Simulation summary

At the HSE06 level, CuGa₃As₂Se₂ [P4̄m2, #115] (pressurized to 1.5 GPa) shows a calculated lowest direct bandgap of 1.051 eV. According to HISS+SOC, Ag₂ZnBr₄ [I4̄, #82] has a calculated lowest direct bandgap of 3.796 eV, a harmonic mean of the directional hole effective masses of 0.835 m_e, a GH of 5.24 GPa, a Hill Young's modulus EH of 13.59 GPa, an elastic stiffness coefficient c11 of 18.21 GPa and an elastic stiffness coefficient c12 of 12.61 GPa. According to HSE06, BN (boron nitride) [P6̄m2, #187] (+1.5% strain applied along the [0001] axis) has a calculated lowest direct bandgap of 5.858 eV. Experimentally, BN (hexagonal (layered), P63/mmc) has a smallest direct gap of 6.42 eV (film, 300 K, photocurrent excitation spectroscopy). At the HSE06 level, ordered Rb₀.₅K₀.₅Se₀.₅S₀.₅ [P3m1, #156] (at the lattice parameters of CsKSeS) shows a calculated lowest direct bandgap of 2.219 eV. At the r2SCAN level, Li₂CdGeSe₂Te₂ [Fmm2, #42] shows a calculated lowest direct bandgap of 0.908 eV. According to HSE06, ordered Zn₀.₅Hg₀.₅S₀.₅Te₀.₅ [Pmm2, #25] has a calculated lowest direct bandgap of 0.539 eV. At the LDA level, Ba₂CaSeO₆ [Fm3̄m, #225] (at the lattice parameters of Ba₂SrSeO₆) shows a calculated lowest direct bandgap of 1.848 eV. According to WC, Cs₂P₂SO₅ [Imm2, #44] (+2% (001) biaxial strain, out-of-plane dimension fixed) has a calculated lowest direct bandgap of 4.148 eV. According to AM05, NaLiTe [F4̄3m, #216] has a calculated lowest direct bandgap of 2.529 eV. At the rev-vdW-DF2 level, Li3PTeSe3 [Cm] (+0.75% biaxial strain in the (100) plane) shows a calculated lowest direct bandgap of 1.625 eV. At the optB86b-vdW+U level, HgZn4Te5 [Imm2] shows a calculated lowest direct bandgap of 0.709 eV. According to r2SCAN, CsRb₂InBr₄ [P2/m, #10] (uniaxial strain ∥ [010]: +3.6%, transverse dimensions constant) has a calculated lowest direct bandgap of 3.620 eV. At the PBEsol level, BeAg2GeTe3Se [P1] (+1.5% biaxial strain in the (001) plane) shows a calculated lowest direct bandgap of 0.355 eV. At the HSE06 level, ordered HgGeP₁.₅As₀.₅ [C2, #5] shows a calculated lowest direct bandgap of 0.496 eV. According to TASK, ordered Mg₀.₂₅Zn₀.₇₅Se₀.₅Te₀.₅ [P3m1, #156] (pressurized to 4 GPa) has a calculated lowest direct bandgap of 2.373 eV. According to HSE06, Mg2CdZnO4 [R-3m] (+1% uniaxial strain along [0001]) has a calculated lowest direct bandgap of 3.356 eV. According to MN15, 4H-zinc sulphide [P6₃mc, #186] (+3.6% (0001) biaxial strain, out-of-plane dimension fixed) has a calculated lowest direct bandgap of 4.521 eV. As measured, unstrained ZnS (4H, P63mc) has a band gap of 3.85 eV. At the HSE06 level, AgTeO₃ [P2₁/m, #11] shows a calculated lowest direct bandgap of 3.076 eV. According to M05, BeZnTe₂ [P3m1, #156] (biaxially strained by -2.25% in the (0001) plane) has a calculated lowest direct bandgap of 3.582 eV. At the GW (G0W0 from r²SCAN) level, Li3ReO4 [I-42m] shows a calculated lowest direct bandgap of 2.611 eV. At the vdW-DF2 level, SrSnSO₆ [P312, #149] shows a calculated lowest direct bandgap of 2.206 eV. At the PBEsol level, ordered LiSe₀.₇₅S₀.₂₅ [P3m1, #156] (strained +1.8% in shear between [0001] and [112̄0]) shows a calculated lowest direct bandgap of 0.286 eV. According to r2SCAN, YNbSe₄ [C2/c, #15] (biaxially strained by -1% in the (010) plane) (remark: doubtful: the gap is so narrow that the bands may be crossed or inverted) has a calculated lowest direct bandgap of 0.352 eV. At the GW (G0W0 from r²SCAN) level, K₃GeSe₃ [C2/m, #12] (biaxially strained by -3.6% in the (010) plane) shows a calculated lowest direct bandgap of 3.784 eV.